Simulation summary

Within r2SCAN+rVV10, TlAl3(BO3)4 [C2/c, monoclinic] is found to have a K0 of 205 GPa. Ti2Os3Si [Immm, orthorhombic] was studied in r2SCAN, where its G equals 157 GPa and its Young's modulus of elasticity equals 398 GPa. the (0001) Rb3NdSb2O6 surface [P-3m1, trigonal] was studied in r2SCAN, where its energy of adsorption of NH3 at a metal or metalloid ion site equals -0.40 eV. LaEu2 [R-3m] was studied in r2SCAN+rVV10, where its largest site-resolved magnetic moment equals 7.39 μ_B, its saturation magnetization equals 0.00 T, its abs((N_↑ − N_↓)/(N_↑ + N_↓)) at EF equals 0.00 % and its ferromagnetic stabilization energy relative to the lowest competing magnetic order equals -41 meV per magnetic atom. Ca27PdC27Se8 [P-6m2, hexagonal] was studied in B3LYP, where its formation energy equals -0.73 eV per atom. Within r2SCAN+rVV10, the (001) surface of K4Na4Tl3InAl4F24 [P-42m] (remark: from the mean of two faces 0.4 eV apart; about 0.9 eV less on a face of like energy) is found to have a semilocal EA of 1.39 eV and a semilocal ionization energy of 5.76 eV. Within HSE06+D3, ThS2 [P63/mmc, hexagonal] is found to have a calculated band-gap energy of 1.25 eV. Ba14AcBi6In6PaO42 [R-3, rhombohedral] was studied in r2SCANh, where its calculated band-gap energy equals 2.12 eV. Within HSEsol, Al4Si2C5 [P21/c] is found to have a calculated minimum direct energy gap of 2.32 eV, a crystal density of 3.12 g/cm3 and a ΔE vs. competing phases of 24 meV/atom. Within r2SCAN, Ra2Ba2CuAsS3 [P63/mmc, hexagonal] is found to have a formation energy of -1.83 eV per atom. Within r2SCAN, the (10-10) ThGe surface [P63/mmc, hexagonal] is found to have a surface energy γ of 1.24 J/m^2. Within HSE06, ScAl2SiSe4 [P-3m1, trigonal] is found to have an average volume per atom of 26.2 Å^3/atom. In2Ga2V2O11 [P321, trigonal] was studied in HSE06, where its calculated minimum direct energy gap equals 4.66 eV and its calculated band gap in the presence of spin-orbit coupling equals 4.55 eV. Within HSE06, cubic MgO2 is found to have a calculated band-gap energy of 6.35 eV. Experiment gives MgO2 (Pa-3) an optical gap of 4.41 eV (nanostructure, UV-Vis absorption). K2SiO3 [Cmcm, orthorhombic] was studied in r2SCAN, where its Wulff-averaged surface energy equals 0.48 J/m^2, its fractional area of the dominant set of symmetry-equivalent faces on the Wulff polyhedron equals 45 %, its flatness of the Wulff polyhedron equals 1.98, its crystal elongation from the Wulff construction equals 1.44, its equilibrium crystal shape (ECS) sphericity Ψ equals 0.81 and its ΔEf (5 nm particle) equals -2.445 eV per atom. A dilute Cu dopant in Ti2TaW2C5 [P63/mmc, hexagonal] was studied in r2SCAN, where its Cu solution enthalpy equals 2.26 eV, its dissolution energy of copper at saturation equals 2.26 eV and its change in crystal volume on incorporating a single copper impurity equals -2.0 Å^3.